DFT results

| Compound | Space group | Case | Method | V/N [Å3/atom] | measured |
|---|---|---|---|---|---|
| TiTa | Cmmm | under biaxial strain of -0.5% in the (010) plane | PET-OMAD-S (machine-learned potential) | 17 | - |
| In8P3As5 | Pm | +2% biaxial strain in the (001) plane | PET-OMat-S+D3(BJ) (machine-learned potential) | 28 | - |
| MgBi2TiO6 | R-3 | - | SevenNet-0 (machine-learned potential) | 13 | - |
| Na3InF6 | Fm-3m | at 20 GPa | DFT-LDA | 12 | - |
| TiReS4 | P-6m2 | at 2 GPa | rev-vdW-DF2 | 18 | - |
| BaFe2ZrO6 | P4/mmm | - | rigid-ion Morse (force field) | 12 | - |
| R-phase BiFeO3 | - | - | DFT (PBE) | 13 | volume 12.47 Å³/atom (295 K, diffraction) |
| Zr2V | P-6m2 | - | DFT (PBEsol) | 19 | - |
| cubic ZnS | - | under biaxial strain of +1% in the (111) plane | DFT-LDA | 19 | unstrained ZnS (F-43m): volume 20.51 Å³/atom (diffraction) |
| B2 MgAg | Pm-3m | - | vdW-DF-C09 | 18 | volume 16.85 Å³/atom (diffraction) |
| CsKHCl | P4mm | - | optB88-vdW | 33 | - |
| Mg3GaAlO6 | R3m | uniaxially strained by +1% along [0001] | DFT (PBE) | 11 | - |
| FePI | Pmn21 | -1% uniaxial strain along [010] | revPBE | 19 | - |
| HfWSe2Te2 | P2/m | - | MACE-MPA-0 (machine-learned potential) | 26 | - |
| PtNiGeSi | Pmc21 | under biaxial strain of +0.5% in the (001) plane | DFT (PBEsol) | 14 | - |
| BiVO4 | P-1 | under 5 GPa pressure | MACE-MPA-0 (machine-learned potential) | 12 | BiVO4 (Pbcn) at ambient pressure: volume 13.51 Å³/atom (diffraction) |